Al₅As₄Sb in Imm2, #44
functional: r²SCAN
V/N: 24 Å^3/atom

scandium gallium aluminum nitride ScGa₂Al₂N₅ in R3m, #160, under biaxial strain of -1% in the (0001) plane
functional: r²SCAN
V/N: 11 Å^3/atom

RuPt in P4/mmm
functional: PET-OMAD-S (machine-learned potential)
V/N: 14 Å^3/atom

ZrSi2 in Cmcm, +1.5% uniaxial strain along [100]
functional: HSE06
V/N: 17 Å^3/atom
experiment: unstrained ZrSi2 (Cmcm): volume 16.79 Å³/atom (diffraction)

cesium thallium zirconium bromide CsTlZrBr₆ in R3, #146
functional: r2SCAN+rVV10
V/N: 33 Å^3/atom

Cs2AuAs in Cmcm, at 6 GPa
functional: MACE-MPA-0 (machine-learned potential)
V/N: 31 Å^3/atom

diniobium carbide (Nb₂C) in P3̄m1, #164, under biaxial strain of +0.8% in the (101̄0) plane
functional: MS-B86bl
V/N: 14 Å^3/atom

Ga₄AlN₄As in Imm2, #44
functional: LDA
V/N: 13 Å^3/atom